Calculations on MoNb$_{5}$ in #123 with r2SCAN-L yield a density of electronic states g(E) within roughly 0.2 eV on either side of the Fermi level of 1.224 states/eV per atom. With r2SCAN, we obtain for Ag$_{2}$Ru$_{4}$MoW in #38 a density of electronic states g(E) within roughly 0.2 eV on either side of the Fermi level of 0.942 states/eV per atom. With PBEsol, we obtain for Mn$_{3}$Nb$_{2}$Sc in #123 (at a pressure of 4 GPa) a total magnetic moment per atom of 0.18 μB per atom. Calculations on Ca$_{2}$Na$_{2}$AsP in #115 with r2SCAN+D3(BJ) (remark: doubtful) yield a conduction-band effective mass of 0.64 m_0. With PET-OMat-S (machine-learned potential), we obtain for HfTa2WO10 in P4 (on the lattice of HfV2WO10) a lowest ω$_{opt}$(Γ) (< 0 if imaginary) of 58.94 cm⁻¹. Calculations on NbLiF$_{6}$ in #225 with HSE06 yield a computed minimum direct band gap of 7.539 eV. Calculations on TiSi$_{3}$C$_{4}$ in #115 with M08-SO yield a computed minimum direct band gap of 4.852 eV. With PBEsol, we obtain for Rh$_{3}$Co$_{2}$Ta$_{3}$ in #65 a bulk modulus B of 255 GPa. Calculations on CdMg$_{2}$CaO$_{4}$ in #65 with r2SCAN+D3(BJ)-ATM yield an ω$_{max}$(Γ) of the simulation cell of 592.0 cm⁻¹ and a mixing energy relative to Mg$_{3}$CdO$_{4}$ and Ca$_{3}$CdO$_{4}$ in the Cmmm structure of 111.0 meV atom⁻¹. Calculations on Sr3TiAl2O9 in P-3m1 (-1% biaxial strain in the (0001) plane) with r2SCAN yield a unit cell dimension a of 5.365 Å, a lattice parameter c of 6.690 Å, a calculated density of 5.066 g/cm^3, an average distance from each atom to its closest neighbor of 2.053 Å, a min. Al–1NN distance of 1.890 Å and a maximum first-shell bond length around aluminum of 1.894 Å. With PET-OMat-S+D3(BJ) (machine-learned potential), we obtain for ZrGeS3Se in Cmc21 a formation energy of -0.96 eV atom⁻¹. With HSE06, we obtain for Ag$_{2}$K$_{2}$Rb$_{2}$AsP in #6 a formation energy of -0.39 eV atom⁻¹. Calculations on 15R-ZnS in #160 (biaxially strained by +4.5% in the (0001) plane) with LDA yield an elastic strain energy of 37.39 meV atom⁻¹ and an average in-plane stress (σ$_{xx}$ + σ$_{yy}$)/2 (tensile > 0) of 6.686 GPa. With PBEsol+D3(BJ)-ATM, we obtain for ordered MgTe$_{0.25}$Se$_{0.75}$ in #221 ((111) in-plane biaxial strain of +2%, no out-of-plane cell relaxation) (remark: without LO-TO splitting) a maximum zone-center phonon frequency (no LO-TO splitting) of 273 cm⁻¹. With PET-OMat-S (machine-learned potential), we obtain for SnCaTe$_{2}$ in #166 a bulk modulus B of 37 GPa. With LDA, we obtain for tetradymite-type Bi$_{2}$Te$_{2}$Se (+1.8% shear, axes [11-20] and [1-100]) an elastic strain energy of 0.954 meV atom⁻¹ and a τ of 0.549 GPa. Calculations on Ag$_{2}$YLaTe$_{4}$ in #4 with HSE06 yield a calculated density of 6.267 g/cm^3, an average distance from each atom to its closest neighbor of 2.935 Å, a unit cell dimension a of 4.709 Å, a b of 14.87 Å, a lattice parameter c of 7.219 Å and a conventional unit-cell parameter β of 90.41 degrees. With PBEsol, we obtain for GaRhLa in #12 a density of electronic states g(E) within roughly 0.2 eV on either side of the Fermi level of 0.634 states/eV per atom, a ħω_p (directional average) of 4.042 eV and a mean ρ$_{0}$ × λ over crystal directions of 14.24 10⁻¹⁶ Ω m². Calculations on B4N2PAs in R3m (+1.6% uniaxial strain along [11-20]) with PBEsol yield a V/N of 9.2 Å³ per atom. With HSE06, we obtain for Rh2AgIn in P4/mmm a computed bandgap of 0.00 eV. Calculations on AlHf$_{2}$Si$_{2}$ in #71 (biaxially strained by +1.6% in the (010) plane) with r2SCAN yield a lowest ω$_{opt}$(Γ) (< 0 if imaginary) of 94.60 cm⁻¹. Calculations on In$_{2}$Pt$_{3}$Ti in #123 with MACE-MPA-0 (machine-learned potential) (remark: doubtful: it relaxed to a cell whose proportions differ from the given one's by over 8%) yield a lowest ω$_{opt}$(Γ) (< 0 if imaginary) of 54.38 cm⁻¹. Calculations on In4NSb3 in R3m with LDA yield a density of electronic states g(E) within roughly 0.2 eV on either side of the Fermi level of 0.186 states/eV per atom. With HSE06, we obtain for SrBrI in #129 a computed minimum direct band gap of 4.782 eV. When SrBrI (Pnma) is measured, the optical gap is 5.7 eV (78 K).